Computed values

[SevenNet-l3i5 (machine-learned potential)] molybdenum platinum nickel silicide Mo2Pt4NiSi5 [Pm, #6]: average volume per atom = 14.8 A^3/atom
[vdW-DF2] lanthanum zinc tin germanide La2Zn6Sn2Ge [Amm2, #38]: average volume per atom = 23.6 A^3/atom
[GGA-PBE] Pb3Ge3Si4 [Cm, #8]: average volume per atom = 27.6 A^3/atom
[GGA-PBE] alpha-cristobalite GeO2 [P41212]: average volume per atom = 15.8 A^3/atom; vs experiment: GeO2 (P42/mnm): volume 9.22 Å³/atom (diffraction)
[r²SCAN] PbSnS2 [Amm2]: average volume per atom = 25.5 A^3/atom
[vdW-DF2] wurtzite BP: average volume per atom = 12.6 A^3/atom; vs experiment: BP (F-43m): volume 11.68 Å³/atom (diffraction)
[MACE-MPA-0 (machine-learned potential)] titanium bismuth ruthenium oxide TiBiRu2O6 [R3, #146]: average volume per atom = 11.8 A^3/atom
[rev-vdW-DF2] Bi3SbS2Te3Se [Cm, #8]: average volume per atom = 30.4 A^3/atom
[GGA-PBEsol] MgZnS2 [P-4m2]: average volume per atom = 20.8 A^3/atom
[rVV10] GeBi2S2Te2 [R3m, #160]: average volume per atom = 29.6 A^3/atom
[PET-MAD-S 1.6+D3(BJ) (machine-learned potential)] SnSSe [P21/m, #11]: average volume per atom = 24.6 A^3/atom
[non-SCC DFTB (tight binding)] SiO2 [Pna21, #33]: average volume per atom = 13.9 A^3/atom; vs experiment: SiO2 (P3221): volume 12.56 Å³/atom (298 K, diffraction)
[GGA-PBE] NaNO2 [Imm2]: average volume per atom = 14.0 A^3/atom; vs experiment: volume 13.83 Å³/atom (diffraction)
[GGA-PBEsol] intermetallic Cu2NiSn [P21/m, #11]: average volume per atom = 13.3 A^3/atom; vs experiment: Cu2NiSn (Fm-3m): volume 13.26 Å³/atom (diffraction)
[GGA-PBEsol] niobium carbide Nb2C [Pnma, #62]: average volume per atom = 13.7 A^3/atom
[MACE-MPA-0 (machine-learned potential)] AlInGa2Cu2O8 [Pm]: average volume per atom = 11.2 A^3/atom